Within optPBE-vdW, triclinic MnBi2Te4 in P-1 (remark: not the ground state) is found to have a largest single-site spin moment (m_max) of 4.194 μ_B. As measured, MnBi2Te4 (R-3m) has an ordered moment of 4.04 μB (for Mn, 10 K, neutron powder diffraction).

Within DFT-r2SCAN, a (100)-oriented tetragonal Sc4Ge2O surface in I4/mmm (film thickness 8.3 Å) is found to have a mean nearest-neighbor separation of 2.418 angstrom, a z_max − z_min of the slab's atomic positions of 6.654 angstrom and a smallest interatomic separation of 2.076 angstrom.